Calculated properties

crystal, symmetry, system, functional, remark, volume [Å³/atom], experimental value
Ta2S5, C2/m, at a pressure of 2 GPa, PET-OMAD-S (machine-learned potential), doubtful, 23.2, -
ZrNb3C4, R-3m, -, r²SCAN, -, 11.8, -
InGa4AlN6, P3m1, under uniaxial strain of -1% in the [0001] direction, GFN1-xTB (tight binding), -, 13.4, -
ZrGeO4, Cmmm, -, GGA-PBEsol, -, 11.1, ZrGeO4 (I41/a): volume 10.41 Å³/atom (diffraction)
Rb2SiF6, Fm-3m, -0.5% uniaxial strain along [111], PET-MAD-S 1.6 (machine-learned potential), -, 16.5, -
α-Fe, -, under uniaxial strain of -2.4% in the [001] direction, EAM (force field), -, 11.7, "unstrained Fe (Im-3m): volume 11.77 Å³/atom (300 K, diffraction)"
MgPbSSe, R3m, -, PET-OMAD-S (machine-learned potential), -, 22.8, -
Ge2As2Te5, P-3m1, at 6 GPa, DFT-LDA, -, 23.6, -
CdSnO2, P4/nmm, at 1.5 GPa, r²SCAN, -, 19.4, -
rock-salt KF, -, +0.8% biaxial strain parallel to (001), MACE-MPA-0 (machine-learned potential), -, 20.2, unstrained KF (Fm-3m): volume 19.11 Å³/atom (diffraction)
ordered Ba0.5Sr0.5HfO3, P4/mmm, "P4/mmm configuration, 33% heteroatomic pairs", GGA-PBE, -, 14.6, -
HTlO2, Pa-3, -, GGA-PBEsol, -, 10.5, -
PtInAl, F-43m, -, r²SCAN, -, 19.7, -
Ti3Mo3Co7, R3m, +0.75% biaxial strain parallel to (11-20), r2SCAN+rVV10, -, 12.5, -
CoAg, P-6m2, -, GGA-PBE, -, 14.6, -
OsNi2Si, Fm-3m, -, SevenNet-l3i5 (machine-learned potential), -, 12.2, -
ordered Sc0.5Ga0.5N, P4/mmm, -, GGA-PBE, -, 10.9, -
GaAlBN3, P3m1, -, GGA-PBE, -, 9.5, -
PbVN2, R-3m, at 4 GPa, PET-OMat-S (machine-learned potential), -, 12.6, -
VTiCN, R3m, -1% uniaxial strain along [0001], GFN1-xTB (tight binding), -, 8.7, -
In2Al2GaN5, C2, -, GGA-PBEsol, -, 12.4, -
ordered Sc0.75In0.25N, I4/mmm, -1% biaxial strain parallel to (001), PET-MAD-S 1.6 (machine-learned potential), -, 11.5, -
ordered MoS1.5Se0.5, C2/m, -0.8% biaxial strain parallel to (100), PET-MAD-S 1.6+D3(BJ) (machine-learned potential), -, 18.3, -
NiCu5, P4/mmm, under uniaxial strain of +0.5% in the [100] direction, GGA-PBEsol, -, 11.2, -
In2ScAlN4, Cm, -, GGA-PBE, -, 14.2, -
Lu3TaO7, Cmmm, -, GGA-PBE, -, 13.0, -
ordered WS1.5Te0.5, P3m1, under uniaxial strain of -0.5% in the [1-100] direction, rev-vdW-DF2, -, 19.5, -
AlBN2, Cm, -, PBE+D3(BJ), -, 9.9, -
IrSn2, Fm-3m, -, PET-OMat-S (machine-learned potential), -, 22.2, volume 21.22 Å³/atom (diffraction)
ordered ZnS0.75Se0.25, P3m1, under uniaxial strain of +2% in the [0001] direction, Stillinger-Weber (force field), -, 20.7, -
Mg3CuO4, Pm-3m, -, MACE-MPA-0 (machine-learned potential), -, 9.6, -
ordered Sn1.5Ge1.5P4, R3, -, GGA-PBE, -, 23.0, -